Calculated properties

We ran HSE06 hybrid DFT on Sc$_6$NiRu$_2$Ir$_3$ in C2/m (+1% uniaxial deformation along [010]) and found that its calculated electronic band gap is 0.0 eV. When cubic MgO$_2$ (-1.5% biaxial strain parallel to (001)) is calculated with HSE06 hybrid DFT, the calculated electronic band gap is 6.6 eV. As measured, MgO2 (Pa-3) has an optical gap of 4.41 eV (nanostructure, UV-Vis absorption). When PdCuSb2 in P-3m1 (on the lattice of PdAuSb2) is calculated with HISS, the calculated electronic band gap is 0.0 eV. We ran GW (G0W0@r2SCAN) on KNaBa$_2$Br$_6$ in R3 and found that its calculated electronic band gap is 7.1 eV. We ran HSE06 hybrid DFT on Sc$_3$SeS$_2$ in Immm and found that its calculated electronic band gap is 0.0 eV. When calcite CaCO3 in R-3c is calculated with HSE06 hybrid DFT, the calculated electronic band gap is 7.1 eV. We ran BEEF-vdW on NbS$_2$ in R-3m (at a pressure of 1 GPa) and found that its calculated electronic band gap is 0.0 eV. Measurements on NbS2 (phase not stated) at ambient pressure find a band gap of 0 eV (a metal, no gap). We ran HSE12 on Ca$_2$AsPS$_6$ in R3 (-0.5% biaxial strain parallel to (0001)) and found that its calculated electronic band gap is 3.8 eV. When SiO$_2$ in C2/m is calculated with HSE06 hybrid DFT, the calculated electronic band gap is 8.1 eV. In the lab, SiO2 (quartz, P3121) shows a band gap of 9.0 eV (approximate). We ran HSE06 hybrid DFT on In2BiSbS6 in Pmn21 (+1.5% biaxial strain in the (100) plane, other dimensions held) and found that its calculated electronic band gap is 2.3 eV. When cubic GeTe is calculated with HISS, the calculated electronic band gap is 0.8 eV. As measured, GeTe (distorted rock salt, R3m) has a band gap of 0.6 eV. When BaCa$_3$CdTe$_5$ in Cm (lattice fixed to that of BaSrCa$_3$Te$_5$) is calculated with HSE06 hybrid DFT, the calculated electronic band gap is 2.2 eV. When Zr$_2$TiNbN$_4$ in P3m1 is calculated with vdW-DF3-opt2, the calculated electronic band gap is 0.0 eV. When Nb2O2IBr3 in P1 is calculated with optB88-vdW, the calculated electronic band gap is 0.6 eV. When Zn$_5$STe$_4$ in R3m (strained +1.12% in shear between [11-20] and [0001]) is calculated with DD-r2SCANH, the calculated electronic band gap is 1.7 eV. When Mg$_2$Zn$_3$STe$_4$ in R3m (+1.5% biaxial strain parallel to (11-20)) is calculated with HSE06 hybrid DFT, the calculated electronic band gap is 2.0 eV. When zinc-blende BeSe in F-43m is calculated with HSE06+D3(BJ), the calculated electronic band gap is 3.5 eV. As measured, BeSe (F-43m) has a band gap of 4.3 eV (adamantine, 300 K). We ran SOGGA on ErSc$_3$In$_2$N$_6$ in P3m1 (remark: doubtful: the cell isn't fully relaxed) and found that its calculated electronic band gap is 0.0 eV. We ran HISS on InGaAl2O6 in R-3 (-0.5% uniaxial deformation along [0001]) and found that its calculated electronic band gap is 6.1 eV. We ran HSE12+SOC on Mo$_5$NbRh$_2$ in P-4m2 and found that its calculated electronic band gap is 0.0 eV. We ran HSE06 hybrid DFT on Ir$_4$BiSb$_3$P$_4$ in P1 and found that its calculated electronic band gap is 1.1 eV. When W$_3$MoS$_4$Te$_4$ in P3m1 ((0001) in-plane biaxial strain of -3%, no out-of-plane cell relaxation) is calculated with HISS, the calculated electronic band gap is 0.0 eV. When CaClI in C2/m (-1.5% uniaxial deformation along [001]) is calculated with HISS, the calculated electronic band gap is 5.8 eV. We ran HSE06 hybrid DFT on TlNbOBr$_4$ in C2 (at a pressure of 2 GPa) and found that its calculated electronic band gap is 1.6 eV. We ran DFT-LDA on sphalerite-type CdTe (+1% uniaxial deformation along [111]) and found that its calculated electronic band gap is 0.4 eV. Experimentally, unstrained CdTe (zinc blende, F-43m) has a band gap of 1.5 eV. When AgAlO$_2$ in P6$_3$/mmc is calculated with PBE0, the calculated electronic band gap is 3.7 eV. Measurements on AgAlO2 (β, cristobalite type) find a band gap of 2.83 eV. We ran DFT (PBEsol) on BaSrMgWO$_6$ in F-43m (at a pressure of 7.5 GPa) and found that its calculated electronic band gap is 2.9 eV. We ran mTASK on MgZn$_5$S$_4$Se$_2$ in P3m1 and found that its calculated electronic band gap is 3.6 eV. We ran HSE06 hybrid DFT on GeTiO$_4$ in Pmma (lattice fixed to that of HfTiO$_4$) and found that its calculated electronic band gap is 3.5 eV. When Y3SnAs4 in Pm-3m is calculated with HSE06 hybrid DFT, the calculated electronic band gap is 0.0 eV. When TaNbPt2S6Se2 in Cm (-3% biaxial strain in the (001) plane) is calculated with rVV10, the calculated electronic band gap is 0.0 eV. We ran GW (G0W0@HSE06) on CaMnF6 in R-3m (on the lattice of SrMnF6) and found that its calculated electronic band gap is 7.6 eV.